RbBe2BO3F2 (No. 155) / SevenNet-l3i5 (machine-learned potential) / average volume per atom: 13.2 Å3/atom; vs lab value: volume 12.53 Å³/atom (293 K, diffraction)
ordered Mg0.125Cd0.375Zn0.5O (No. 6), ε_[001] = +2.25%, uniaxial / MACE-MPA-0 (machine-learned potential) / strain-induced change in total energy: 2.610 meV/atom / uniaxial stress (tension positive): 2.753 GPa
ordered Na0.5Rb0.5Au (No. 225) / PET-OMAD-S (machine-learned potential) / average volume per atom: 27.6 Å3/atom
ordered MoSe0.5S1.5, two-dimensional structure, isotropic in-plane strain of +0.8% / PW91 / directionally averaged hole effective mass (harmonic mean): 0.424 m_e
SnTiO2Se (Pmm2) / LDA / lowest zone-centre optic mode frequency (negative when imaginary): -122.3 cm-1
VTaO4 (No. 166) / GGA-PBE / formation energy from the elements: -2.40 eV/atom
Fe2CoNi (No. 10) / GGA-PBE / DOS within ~0.2 eV of EF: 0.942 states/eV per atom / mean Fermi velocity ⟨vF⟩: 2.733 10⁵ m/s / spin polarisation near the Fermi level: -67.34 % / largest local spin magnetic moment μ_spin: 2.671 Bohr magnetons
Sn2GeSiO8 (P2/m), +0.75% biaxial strain in the (001) plane / rigid-ion Morse (force field) / strain-induced change in total energy: 1.447 meV/atom / average of the two in-plane principal stresses (tension taken as positive): 2.950 GPa